First-principles data

compound & space group & system & functional & remark & result & experiment \\
\hline
Ba3SrO4 & Pm-3m & neutral Sr vacancy, 32-atom cell & PBE & - & total magnetization of the cell 1.992 μB; maximum local spin moment 0.146 μB & - \\
CaMgZn$_{4}$As$_{4}$ & P-1 & neutral Cu interstitial defect, 30-atom cell & PBEsol & - & maximum displacement of a host atom from its unrelaxed position 0.610 Å & - \\
InAlSbAs(11-20) & P3m1 & 10.9 Å film & r2SCAN+D3(BJ)-ATM & - & γ$_{surf}$ 0.63 J m⁻² & - \\
PdNiSi$_{2}$(010) & Pmn2$_{1}$ & 5.4 Å film & PBEsol & - & γ$_{surf}$ 1.94 J m⁻² & - \\
CsO$_{3}$Cl(100) & Pmn2$_{1}$ & 9.8 Å film & PW91 & - & theoretical band-gap energy 5.18 eV & - \\
Ca$_{2}$Y$_{2}$CAs$_{2}$ & P-6m2 & neutral H interstitial defect, 28-atom cell & r²SCAN & doubtful: the average over energy may be far from the value at the Fermi level itself, and can even change the other way & average DOS within approximately ±0.4 eV of the Fermi level 0.154 states/eV per atom & - \\
tetragonal tungstic oxide(100) & P4/ncc & 10.5 Å film & PBE & - & electron affinity (EA) 7.21 eV & WO3 (P21/c): electron affinity = 6.4 eV \\
sphalerite zinc telluride & - & Bi atom occupying a Te lattice site, 1 in 16 & PBEsol & - & cell length a 6.063 Å; mean distance between the dopant and its 4 nearest neighbours 2.632 Å; relative change in mean atomic volume 0.294 % & - \\
WMoN2 & P3m1 & (11-20) surface, 8.7 Å film & PBE & - & average DOS within approximately ±0.2 eV of the Fermi level 0.553 states/eV per atom & - \\
LuScOs$_{4}$ & P6$_{3}$mc & - & PBE & - & formation enthalpy -0.35 eV/atom & - \\
TiCrO$_{4}$(100) & Pmn2$_{1}$ & 8.7 Å film & r²SCAN & - & ionization potential (IP) 5.98 eV & - \\
InB$_{5}$Al$_{2}$N$_{8}$ & I-4m2 & neutral In antisite on the Al site, 32-atom cell & r²SCAN & - & mean radial displacement of the defect's first coordination shell (positive outward) 0.168 Å; maximum displacement of a host atom from its unrelaxed position 0.176 Å & - \\
Mo$_{4}$SeS$_{3}$Te$_{4}$ & - & free-standing 2D crystal & LDA & doubtful: it includes the strain energy of another functional's geometry & mixing energy relative to isostructural MoSTe and MoSeTe sheets -2.240 meV atom⁻¹ & - \\
Fe$_{7}$Pd & Im-3m & - & WC & - & net magnetization 2.30 Bohr magnetons per atom & - \\
MnFe$_{2}$Si & Fm-3m & - & PBEsol & - & net magnetization 0.75 Bohr magnetons per atom & saturation moment per atom = 0.55 μB (polycrystal, 3 K, vibrating sample magnetometry) \\
hexagonal gallium(II) sulfide & - & free-standing 2D crystal, 2 layers & LDA & - & ionization potential (IP) 6.18 eV & GaS (P63/mmc): ionisation energy = 6.5 eV (ultraviolet photoemission in ultrahigh vacuum) \\
SnGeO$_{4}$ & Cmmm & vanadium atom occupying a Ge lattice site, 1 in 4 & PBE & doubtful: it includes the strain energy of another functional's geometry & ΔE$_{sub}$ -2.68 eV & - \\
BiIn$_{2}$GaO$_{6}$ & R3 & neutral Bi antisite on the In site (site 1 of 2), 30-atom cell & PBE & - & mean radial displacement of the defect's first coordination shell (positive outward) 0.143 Å; maximum displacement of a host atom from its unrelaxed position 0.170 Å & - \\
MoW$_{3}$S$_{8}$ & R3m & free-standing 2D crystal, 2 layers & PBE0@PBE & - & ionization potential (IP) 5.88 eV & - \\
TiPtSi2 & Pmn21 & (100) surface, 3.6 Å film & PBE & - & γ$_{surf}$ 1.42 J m⁻² & - \\
body-centered cubic metallic lithium(110) & - & 9.7 Å film & BLYP & - & work function 2.81 eV & Li (Im-3m): work function = 2.9 eV \\
r-BN & R3m & sheet, 1 layer & rev-vdW-DF2 & - & formation enthalpy -1.31 eV/atom & - \\
TiRu$_{2}$ & I4$_{1}$/amd & - & PET-MAD-S 1.6 (machine-learned potential) & - & polycrystalline shear modulus in the Voigt-Reuss-Hill approximation 43.97 GPa; polycrystalline Young's modulus (Hill) 123.2 GPa; elastic tensor component C$_{11}$ 223.6 GPa; elastic tensor component C$_{12}$ 200.1 GPa; elastic tensor component C$_{13}$ 197.5 GPa; elastic tensor component C$_{33}$ 232.3 GPa & - \\
Al & Fm-3m & (111) surface, 4.7 Å film & PBE & - & theoretical band-gap energy 0.00 eV & bulk Al (Fm-3m): band gap = 0 eV (a metal, no gap) \\